Calculated properties

Crystal  Symmetry  System  observed  Method  Remark  Result
ZrPdIn5  P4/mmm  neutral Pd vacancy, 28-atom cell  -  HSE06 hybrid DFT  -  DOS within ~0.4 eV of EF 0.384 states/eV per atom
Zn₂Si₂PSbAs₂  C2  -  -  TASK  -  theoretical band gap 1.5 eV
LaTaN₂O  Pmc2₁  S atom occupying a N lattice site (4-fold site), 1 out of 16  -  r2SCAN meta-GGA  -  a-axis lattice constant 8.349 Å; b-axis lattice constant 5.715 Å; lattice parameter c 5.708 Å; average distance from the dopant site to its 2 nearest neighbors 2.395 Å; change in cell volume per atom 2.185 %
CsHgBiF₆  P312  -  -  HSE06 hybrid DFT  -  enthalpy of formation -2.2 eV atom⁻¹
ScInN2  Pmc21  (010) surface, 6.1 Å film  -  HSE06 hybrid DFT  -  theoretical band gap 2.2 eV
Sc₆Pd₅In  C2/m  neutral Pd-site vacancy (site 1 of 3), 24 atoms/cell  -  r2SCAN+SOC  -  DOS within ~0.4 eV of EF 0.669 states/eV per atom
Nb₂Ru₂CN  Imma  -  -  AM05  -  DOS within ~0.4 eV of EF 0.706 states/eV per atom
In₆Ga₂TeSe₇  Cm  -  -  r2SCAN+D4+SOC  doubtful: it includes the strain energy of another functional's geometry  enthalpy of formation -0.6 eV atom⁻¹
La2WMoC3  Cm  (010) surface, 6.8 Å film  -  r2SCAN meta-GGA  -  workfunction 2.8 eV
NbV2S6  Cm  -  -  DFT (PBEsol)  -  net magnetic moment μ 0.2 Bohr magnetons per atom
VMoO5  P4/n  Fe substituting for V, 1 in 4  undoped VMoO5 (P4/n): band gap = 1.6 eV (photoacoustic spectroscopy)  HSE06 hybrid DFT  doubtful  theoretical widest band gap in the vicinity of the Fermi level 1.645 eV
Co₃Pd  P6̄m2  -  -  optPBE-vdW  -  DOS within ~0.4 eV of EF 1.009 states/eV per atom; spin polarization near EF -58.71 %; max. atomic spin moment ms 1.704 μB
LaPtAuGa2  P4/nmm  (110) surface, 4.4 Å film  -  DFT (PBEsol)  -  DOS within ~0.2 eV of EF 0.520 states/eV per atom
Rh₂In₂Sn  P4/mbm  (100) facet, 7.1-Å-thick slab  -  rev-vdW-DF2  doubtful: it includes the strain energy of another functional's geometry  surface energy σ 1.2 J m-2
LaPd₉In₂  P4/mmm  neutral La on the In site, 24 atoms/cell  -  r2SCAN+SOC  -  DOS within ~0.4 eV of EF 0.454 states/eV per atom
GaAl₄PSb₄  Imm2  -  -  DFT (PBEsol)  -  isotropic aggregate VP 4.831 km s⁻¹; transverse elastic wave velocity in the polycrystal 2.724 km s⁻¹; Debye characteristic temperature from elastic data 300.2 K
Fe₆MnCo₂  R3̄  -  -  DFT-LDA  doubtful: it includes the strain energy of another functional's geometry  enthalpy of formation 0.1 eV atom⁻¹
MnCuGa  P6̄m2  -  -  PET-OMat-S (machine-learned potential)  -  arithmetic mean of the Voigt and Reuss shear moduli 55.95 GPa; aggregate Young's modulus Y (VRH) 141.7 GPa; C11 204.2 GPa; C12 84.94 GPa; C13 44.56 GPa; C33 167.3 GPa
Sc₃Te₄  Pbam  I atom occupying a Te lattice site (4-fold site), 1 out of 16  -  OFR2  -  DOS within ~0.4 eV of EF 0.477 states/eV per atom
PtCu₅  C2/m  -  -  r2SCAN meta-GGA  -  DOS within ~0.4 eV of EF 0.330 states/eV per atom
Y₂TaPd₉  P4/mmm  neutral Y on the Pd site (site 4 of 4), 24 atoms/cell  -  DFT (PBEsol)  -  DOS within ~0.4 eV of EF 0.402 states/eV per atom
BeTlCl₃  C2/m  (110) facet, 20.4-Å-thick slab  -  DFT (PBEsol)  -  EA 2.8 eV
tiemannite (HgSe)  -  -  -  HSEsol  -  theoretical HOMO-LUMO gap 0.000 eV
Ca₃Mg₃In₈  C2/m  neutral Ca-site vacancy (17-fold site), 28 atoms/cell  -  DFT (PBEsol)  -  DOS within ~0.4 eV of EF 0.360 states/eV per atom